Calculated properties

formula; symmetry; case; theory; remark; result; experiment
ordered In0.5Sc0.5BN2; I-42m, #121; in the InGaB2N4 lattice; DD-r2SCANH; -; computed smallest valence-to-conduction band gap at the same k-point 3.674 eV; -
bismuth oxyiodide (BiOI); -; sheet; rSCAN; -; computed smallest valence-to-conduction band gap at the same k-point 2.269 eV; -
Sr3SnSe; Pm-3m, #221; -; mBJ; -; computed smallest valence-to-conduction band gap at the same k-point 0.212 eV; -
MgAlInSnO6; R3; -; DFT-HSE06; -; "computed smallest valence-to-conduction band gap at the same k-point 4.518 eV; hole effective mass (harmonic mean over directions) 2.221 m_e"; -
C6H4F8N2O6; P-1, #2; at a pressure of 2 GPa; HISS; -; computed smallest valence-to-conduction band gap at the same k-point 7.279 eV; -
chromium disulfide (CrS2); R3m, #160; -; DFT-HSE06; -; computed smallest valence-to-conduction band gap at the same k-point 1.317 eV; -
BeMgGe2P4; I-4, #82; -; DFT-PBEsol; -; computed smallest valence-to-conduction band gap at the same k-point 1.206 eV; -
In4Al2P5As; P3m1, #156; -; DFT-HSE06; -; "computed smallest valence-to-conduction band gap at the same k-point 1.573 eV; hole effective mass (harmonic mean over directions) 0.278 m_e"; -
Mg4CdZnS6; P2/m, #10; -; DFT-r2SCAN; -; computed smallest valence-to-conduction band gap at the same k-point 2.276 eV; -
Cs3SO4H; P-43m, #215; -; MN12-SX; -; "computed smallest valence-to-conduction band gap at the same k-point 3.323 eV; hole effective mass (harmonic mean over directions) 0.664 m_e"; -
NaCdI3; R-3; +2% biaxial strain in the (0001) plane; GLLB-SC; -; computed smallest valence-to-conduction band gap at the same k-point 3.937 eV; -
ordered Ga0.8Al0.2Sb; Cm, #8; -0.75% uniaxial strain parallel to [0001]; TPSS; -; computed smallest valence-to-conduction band gap at the same k-point 0.210 eV; Ga0.8Al0.2Sb (alloy, F-43m): band gap 0.94 eV (300 K, cast ingot, p-type 8.6e17 to 2.8e18 cm-3, optical)
Ba2PbTe3; P-3m1; -2% biaxial strain in the (0001) plane; DFT (LDA); -; computed smallest valence-to-conduction band gap at the same k-point 1.668 eV; -
C7H13Cl2N; P212121; at 0.5 GPa; HSE06+D3(BJ); doubtful: the cell isn't fully relaxed; computed smallest valence-to-conduction band gap at the same k-point 6.548 eV; -
ordered Cs0.5Rb0.5CaBi; P4mm, #99; -; DFT (LDA); -; computed smallest valence-to-conduction band gap at the same k-point 0.956 eV; -
delafossite YCuO2; R-3m; +2.4% biaxial strain in the (10-10) plane; B1WC; -; computed smallest valence-to-conduction band gap at the same k-point 4.027 eV; -
Al4N3As; Cm, #8; -; DFT-HSE06; doubtful; computed smallest valence-to-conduction band gap at the same k-point 0.398 eV; -
PbN3Cl; P21/m, #11; -; LAK; -; computed smallest valence-to-conduction band gap at the same k-point 3.431 eV; -
ordered Cd0.5Zn0.5S0.5Se0.5; P63mc, #186; in the MgZnSSe lattice; SCAN; -; computed smallest valence-to-conduction band gap at the same k-point 1.800 eV; Cd0.5Zn0.5S0.5Se0.5 (wurtzite, P63mc): band gap 2.45 eV (film, 300 K, optical transmission)
Y2C3N6; R-3c, #167; -; DFT-HSE06; -; computed smallest valence-to-conduction band gap at the same k-point 5.372 eV; -
Ag2CuPO4; P1, #1; -1.6% uniaxial strain parallel to [001]; DFT-r2SCAN; -; computed smallest valence-to-conduction band gap at the same k-point 1.172 eV; -
C2H3AgClN; P21/m; at 4.5 GPa; DSH; -; computed smallest valence-to-conduction band gap at the same k-point 5.597 eV; -
ordered GeSe0.25Te0.75; Pmc21, #26; -; TM; -; computed smallest valence-to-conduction band gap at the same k-point 0.539 eV; -
SrSc2ZrO6; P4/mmm; on the lattice of SrAl2ZrO6; WC; -; computed smallest valence-to-conduction band gap at the same k-point 1.219 eV; -
zinc-blende Si0.5Sn0.5; -; -; SCAN0; -; computed smallest valence-to-conduction band gap at the same k-point 2.338 eV; -
C6H2F4O2; P21/c; at 0.5 GPa; HSE06+D3; -; computed smallest valence-to-conduction band gap at the same k-point 4.338 eV; -
ordered Mg0.5Zn0.5Se; R3m, #160; +0.8% (10-10) biaxial strain; DFT-HSE06; -; "computed smallest valence-to-conduction band gap at the same k-point 2.604 eV; hole effective mass (harmonic mean over directions) 0.440 m_e; E_strain 0.914 meV atom⁻¹; average in-plane stress (tensile positive) 0.735 GPa"; -
LuCuO2; P63/mmc, #194; -; BEEF-vdW; -; computed smallest valence-to-conduction band gap at the same k-point 2.436 eV; -
ordered Hf0.5Zr0.5Mo2O8; C2/m, #12; +3% uniaxial strain parallel to [100]; DFT-HSE06; -; computed smallest valence-to-conduction band gap at the same k-point 4.429 eV; -
spinel magnesium scandium sulfide; -; +1.5% uniaxial strain parallel to [001]; GLLB-SC; -; computed smallest valence-to-conduction band gap at the same k-point 3.308 eV; unstrained MgSc2S4 (Fd-3m): band gap 3.0 eV (powder, 300 K, optical)
pyrite-type zinc peroxide; -; +1% uniaxial strain parallel to [110]; DD-PBE0; -; "computed smallest valence-to-conduction band gap at the same k-point 5.071 eV; median optical transition energy E_med 12.56 eV"; -
MgCu2SiSe4; Pmn21; +3% biaxial strain in the (010) plane; DFT-HSE06; -; computed smallest valence-to-conduction band gap at the same k-point 1.954 eV; -